First-principles data

[DFT-r2SCAN] tetragonal LaOsPH (space group P4/nmm, tetragonal): volume = 16.6 A^3/atom
[DFT-r2SCAN] trigonal RbY2SbSe2 (space group P-3m1, trigonal): volume = 30.7 A^3/atom
[r2SCAN+U] rhombohedral Mn3WO6 (space group R3, rhombohedral): volume = 11.5 A^3/atom [lab value: Mn3WO6 (R-3): volume = 11.96 Å³/atom (diffraction)]
[DFT-r2SCAN] monoclinic Cr2WMoO8 (space group C2, monoclinic): volume = 10.3 A^3/atom
[DFT-r2SCAN] Cs3Au3As2 (space group R-3m): volume = 33.8 A^3/atom
[r2SCAN+rVV10] BaPdF4 (space group P42/mmc): volume = 19.8 A^3/atom
[r2SCAN+U] monoclinic Na3Fe2PdO6 (space group C2/m, monoclinic): volume = 10.9 A^3/atom
[DFT-r2SCAN] orthorhombic Sc2Mn3Fe (space group Cmcm, orthorhombic): volume = 16.0 A^3/atom
[r2SCAN+U+rVV10] monoclinic CsTi2ICl4 (space group C2/m, monoclinic): volume = 30.2 A^3/atom
[DFT-r2SCAN] Rb2KInF6 (space group I4/m): volume = 18.7 A^3/atom [lab value: volume = 18.76 Å³/atom (270 K, diffraction)]
[DFT-r2SCAN] RhGe3O8 (space group Cmmm): volume = 9.6 A^3/atom
[DFT-r2SCAN] tetragonal SmPd2Sb2 (space group P4/nmm, tetragonal): volume = 22.3 A^3/atom